| crystal | space group | case | method | result | expt. |
|---|---|---|---|---|---|
| gallium indium nitride Ga2InN3 | P3m1 | - | LDA | mean electron effective mass 0.10 electron masses | - |
| RuZr3N4 | I4/mmm | - | PBEsol | density 7.898 g/cm³; mean distance to the nearest neighbour 2.206 Å; lattice constant a 4.529 Å; lattice constant c 8.830 Å; mean distance from the Ru site to its 6 nearest neighbours 2.248 Å | - |
| Al2AsGaSb2 | I-4m2 | - | PBEsol | density 4.558 g/cm³; mean distance to the nearest neighbour 2.570 Å; lattice constant a 4.245 Å; lattice constant c 17.88 Å; mean distance from the Sb site to its 4 nearest neighbours 2.635 Å | - |
| CN2NbTa2 | P3m1 | - | r2SCAN | density of states within about 0.2 eV of the Fermi level 0.392 states/eV per atom; Drude plasma energy (mean over directions) 3.993 eV; Drude plasma energy (in the basal plane) 4.792 eV; Drude plasma energy (along c) 1.380 eV; resistivity times mean free path, ρλ (mean over directions) 14.10 10⁻¹⁶ Ω m²; resistivity times mean free path, ρλ (in the basal plane) 9.777 10⁻¹⁶ Ω m² | - |
| beryllium zinc sulfide BeZnS2 | P-4m2 | - | PBEsol | hole mass (harmonic mean over directions) 0.432 m_e; shear modulus (Hill average) 46.57 GPa; Young's modulus (Hill average) 118.7 GPa; elastic constant C11 157.6 GPa; elastic constant C12 36.22 GPa | - |
| IrCu intermetallic | P-6m2 | - | r2SCAN | lowest optical phonon at the zone centre (negative if imaginary) 103.6 cm⁻¹; resistivity from phonons at 300 K (in the basal plane) 19.27 μΩ cm; resistivity from phonons at 300 K (along c) 37.60 μΩ cm; electron-phonon coupling constant λ 0.551; electrons' mean free path at 300 K 3.323 nm | - |
| TiCuAl intermetallic | P3m1 | keeping the NiCuAl lattice | r2SCAN | density of states within about 0.2 eV of the Fermi level 0.461 states/eV per atom; mean Fermi velocity 2.636 10⁵ m/s | - |
| antifluorite sodium sulfide | - | -1.5% biaxial strain parallel to (110) | LDA | volume 21 Å³ per atom | unstrained Na2S (Fm-3m): volume = 23.39 Å³/atom (diffraction) |